DFT results

PbHfO3 [Cmcm] was studied in DFT-HSE06, where its calculated band gap equals 3.51 eV. In experiments on PbHfO3 (perovskite, Pbam), the band gap is 3.4 eV (optical measurement).
the europium yttrium phosphide Eu₂Y₃P₄ [#166] was studied in DFT-r2SCAN, where its volume equals 26.3 Å³ per atom.
BiClF₈ [#63] was studied in DFT-r2SCAN, where its magnetic moment equals 0.00 μB per atom.
Within DFT-r2SCAN, the iridium titanium silicide Ir₂TiSi [#194] is found to have a magnetic moment of 0.00 μB per atom.